DFT results

[DFT-r2SCAN] ordered Ge₀.₅Si₀.₅N (P3m1): electron effective mass = 0.51 m_e
[SCAN] hexagonal WC (P-6m2): volume = 10.3 Å³/atom [lab value: volume = 10.38 Å³/atom (diffraction)]
[DFT-PBEsol] HfZrNb₂O₈ (Pmm2), +0.5% biaxial strain in the (001) plane: energy relative to the unstrained cell = 0.886 meV/atom, mean in-plane stress, positive in tension = 2.908 GPa
[PBE+D3(BJ)] 3R-molybdenum(IV) selenide (R3m), -1% biaxial strain in the (0001) plane: lattice constant a = 3.251 Å, lattice constant c = 19.10 Å, density = 7.235 g/cm³, mean distance to the nearest neighbour = 2.522 Å, shortest distance from Mo to its first shell of neighbours = 2.521 Å, longest distance from Mo to its first shell of neighbours = 2.523 Å [lab value: unstrained MoSe2 (2H, P63/mmc): density = 6.9 g/cm³; unstrained MoSe2 (3-layer polytype, R3m): a = 3.292, c = 19.392 Å (powder)]
[PET-MAD-S 1.6 (machine-learned potential)] Hf₂VN₃ (P3̄m1): bulk modulus = 248 GPa
[HSE06@PBE] K2ClBr (R-3m), +0.75% biaxial strain in the (0001) plane: calculated smallest direct gap = 5.817 eV
[DFT-PBEsol] NaLi2Sc3N3Cl3 (Cm), -1.2% biaxial strain in the (010) plane: volume = 14.4 Å³/atom
[SevenNet-l3i5 (machine-learned potential)] ordered Mg₀.₆Zn₀.₄O (R3̄m): lowest optical phonon at the zone centre (negative if imaginary) = 85.43 cm⁻¹
[PET-OMat-S (machine-learned potential)] LaAl₂BiO₆ (R32): volume = 11.1 Å³/atom
[DFT-PBE] Cd₃Tl (R3̄m): density = 8.973 g/cm³, mean distance from the Tl site to its 12 nearest neighbours = 3.345 Å
[PBE0] ordered Mg₀.₇₅Zn₀.₂₅O (P3m1), +3% biaxial strain in the (11-20) plane, other dimensions held: calculated band gap = 4.37 eV
[MACE-MPA-0 (machine-learned potential)] HfVO4 (P21/c), -0.8% uniaxial strain along [010]: volume = 11.5 Å³/atom
[DFT-PBE] AuGa₃ (Pm3̄n): formation energy = -0.04 eV/atom
[BLYP] ordered Mg₀.₇₅Cd₀.₂₅O (Pm3̄m), -2% biaxial strain in the (001) plane: volume = 11.1 Å³/atom
[DFT-r2SCAN] In2Al2N3As (Pm): volume = 15.4 Å³/atom
[DFT-PBE] NbTaC2 (P-6m2): volume = 13.2 Å³/atom
[DFT-r2SCAN] PbSrPt₂O₆ (P6̄m2): density = 9.107 g/cm³, mean distance to the nearest neighbour = 2.172 Å, lattice constant a = 5.443 Å, lattice constant c = 5.551 Å, mean distance from the Pb site to its 6 nearest neighbours = 2.722 Å
[DFT-PBE] antiperovskite Mn3ZnC (Pm-3m): magnetic moment = 1.40 μB/atom [lab value: saturation moment per atom = 0.942 μB (cubic perovskite, ferromagnetic cubic phase, extrapolated from 231 K)]
[SevenNet-l3i5 (machine-learned potential)] NbVN2 (Pmm2) (remark: without LO-TO splitting): highest zone-center phonon = 605 cm-1
[PW91] GaS (gallium monosulfide), atomically thin sheet: hole mass (harmonic mean over directions) = 3.114 m_e
[rev-vdW-DF2] YNbSe₂Te₂ (P6̄m2), at 8 GPa: volume = 23.5 Å³/atom
[SCAN] sudburyite (palladium monoantimonide), started as P63/mmc: density of states within about 0.2 eV of the Fermi level = 0.443 states/eV per atom, mean Fermi velocity = 7.935 10⁵ m/s
[DFT-PBE] InGa₂AlAs₄ (R3m): formation energy = -0.33 eV/atom
[PBE0@PBE] Sb₂S₃ (antimony(III) sulfide) (C2/m), -4.5% uniaxial strain along [100]: calculated band gap = 1.83 eV [lab value: unstrained Sb2S3 (orthorhombic, Pnma): band gap = 1.72 eV (298 K, direct)]